DFT results

compound & space group & case & functional & average volume per atom [Å³ per atom] & lab value \\
\hline
rhombohedral InGa3O6 & R3, No. 146 & -0.75% uniaxial strain along [0001] & PBEsol & 10.4 & - \\
tetragonal LaSi2TaO8 & I-4m2, No. 119 & - & PBE & 12.1 & - \\
tetragonal RbLaGe2O6 & P4/mmm, No. 123 & - & PBEsol & 11.3 & - \\
Cr2O3 & R-3c & - & rigid-ion Morse (force field) & 9.8 & volume 9.66 Å³/atom (diffraction) \\